DFT results

NaSrAs (P4/nmm); HSE06 hybrid DFT; calculated band gap 1.39 eV
Y2MnNi2Ge5 (Ibam); r2SCAN meta-GGA; volume 16.8 Å³ per atom
Li2Cu2O3 (C2); r2SCAN meta-GGA; largest atomic moment 0.60 μB; magnetisation 0.00 T; lead of parallel spins over the best other order -37 meV per magnetic atom
CoTaO4 (I41md); r²SCAN+U; density 7.70 g/cm³
Sr15Ni5O24 (Pmmm); r2SCAN meta-GGA; shear modulus 66 GPa; Young's modulus 166 GPa
Co5Ni6Al (Pmmm); r2SCAN meta-GGA; energy of formation -0.13 eV per atom
MnFe2Al2 (I4mm); r2SCAN meta-GGA; largest atomic moment 3.34 μB; magnetisation 1.41 T; size of the spin polarisation at Fermi level 55 %; lead of parallel spins over the best other order 31 meV per magnetic atom
Al2RuVO6 (R32); r²SCAN+U; largest atomic moment 1.50 μB; magnetisation 0.00 T; lead of parallel spins over the best other order -2 meV per magnetic atom
ScInN (P3m1); r2SCAN meta-GGA; volume 15.6 Å³ per atom
Sr4CoN3 (Cmmm); r2SCAN meta-GGA; largest atomic moment 2.06 μB; magnetisation 0.00 T; lead of parallel spins over the best other order -67 meV per magnetic atom
BiP2O6F (C222_1); r²SCAN+rVV10; density 4.70 g/cm³; energy above competing phases 117 meV/atom; cohesive energy 4.91 eV/atom
YInO3 (P63cm); the learned potential PET-MAD, at its own relaxed structure and not DFT's; volume in a learned potential, at its own relaxed structure 14.02 Å³ per atom; formation energy in a learned potential, at its own relaxed structures -2.871 eV per atom; energy above rivals in a learned potential, at its own relaxed structures 3 meV per atom [lab value: volume 13.86 Å³/atom (diffraction)]
PbIn4Te3 (I4/mcm); r²SCAN+rVV10; shear modulus 17 GPa; Young's modulus 43 GPa
ScZr2NbFe8 (P-4m2); r²SCAN+rVV10; energy of formation -0.15 eV per atom
Nb2VS4 (Pbcm); r²SCAN+rVV10; net moment 0.00 μB per atom
Tc3Mn4Os (010) (Pm); r2SCAN meta-GGA; surface energy 2.14 J/m²
Fe2O(AsF6)4 (Pmc2_1); r²SCAN+U+rVV10; net moment 0.00 μB per atom
LiMoO3 (Cc), bands: r2scan, kelvin: 600; r²SCAN+DMFT on the frontier bands at 600 K, paramagnetic; gap of the paramagnet by DMFT on the frontier bands 0.0 eV; lasting local moment by DMFT on the frontier bands 0.50 μB
GeSbTe (P-3m1); vdW-DF3-opt2; volume 29.0 Å³ per atom
Cu4WO5 (Cmc2_1); r2SCAN meta-GGA; density 6.58 g/cm³; energy above competing phases 34 meV/atom; cohesive energy 4.97 eV/atom
CsHgF2 (P-4m2); HSEsol; calculated band gap 1.92 eV
Sc3GaO4 (P-1); r2SCAN meta-GGA; energy of formation -3.21 eV per atom
Hf3Ti4Fe16In (P-43m), (211) surface; r2SCAN meta-GGA; surface energy 2.53 J/m²
TiCu5 (F-43m); r2SCAN meta-GGA; shear modulus 68 GPa; Young's modulus 179 GPa
Al3NbO6 (R-3); r2SCAN meta-GGA; bulk modulus 247 GPa
BeV4O9 (P4/n); r²SCANh; calculated least direct gap 2.45 eV; density 3.81 g/cm³; energy above competing phases 83 meV/atom
CuNiF7 (C2/c); r2SCAN meta-GGA; density 3.75 g/cm³; energy above competing phases 14 meV/atom; cohesive energy 3.23 eV/atom
SrY2ZnO5 (P2_1/c); r2SCAN meta-GGA; density 5.65 g/cm³; energy above competing phases 36 meV/atom; cohesive energy 6.00 eV/atom
ScNi2B (P6222); r2SCAN meta-GGA; net moment 0.00 μB per atom
NiZrSe5 (Pmn2_1); r²SCAN+rVV10; density 6.02 g/cm³; energy above competing phases 40 meV/atom; cohesive energy 4.30 eV/atom; states at Fermi level 0.05 per eV per atom
Ti6CuGa (I4/mmm); r2SCAN meta-GGA; calculated band gap 0.00 eV
RuWO5 (P2_1); r²SCAN+rVV10; energy of formation -1.81 eV per atom